We ran rSCAN on trigonal Sn2Pb5Si (P3m1) and found that its average volume per atom is 37.2 A^3/atom. When ZrTi3Si4 (Pm) (-2% uniaxial strain along [010]) is calculated with MACE-MPA-0 (machine-learned potential), the average volume per atom is 15.4 A^3/atom. We ran DFT-r2SCAN on trigonal ordered Sn0.5Ge0.5Pb2 (P3m1) (at 1 GPa) and found that its average volume per atom is 36.5 A^3/atom. When orthorhombic TaNbS5 (Pmn21) is calculated with DFT-PBE, the average volume per atom is 32.3 A^3/atom. We ran DFT-PBEsol on K2HF (P4/mmm) (+1% biaxial strain in the (110) plane) and found that its average volume per atom is 20.2 A^3/atom. We ran PET-OMAD-S (machine-learned potential) on Zn6S5Te (Cm) (-1% uniaxial strain along [100]) and found that its average volume per atom is 20.5 A^3/atom. We ran DFT-PBEsol on orthorhombic InAg3O2 (Cmme) and found that its average volume per atom is 18.0 A^3/atom. We ran MACE-MPA-0+D3(BJ) (machine-learned potential) on monoclinic ZrGeSi2O8 (C2) (C2 order with 100% unlike pairs) and found that its average volume per atom is 15.3 A^3/atom. When tetragonal VSi2 (I4/mmm) is calculated with DFT-r2SCAN, the average volume per atom is 12.6 A^3/atom. In experiments on VSi2 (P6422), the volume is 12.82 Å³/atom (diffraction). When monoclinic AlTaO4 (C2/m) (-1.5% uniaxial strain along [010]) is calculated with DFT-r2SCAN, the average volume per atom is 11.7 A^3/atom. In the lab, unstrained AlTaO4 (C2/m) shows a volume of 11.73 Å³/atom (diffraction). We ran GFN1-xTB (tight binding) on trigonal ordered Ga0.75Al0.25As (P3m1) (at 4 GPa) and found that its average volume per atom is 22.1 A^3/atom. When PbTiO3 (R3m) is calculated with SevenNet-l3i5 (machine-learned potential), the average volume per atom is 13.0 A^3/atom. Measurements on PbTiO3 (P4mm) find a volume of 12.63 Å³/atom (diffraction).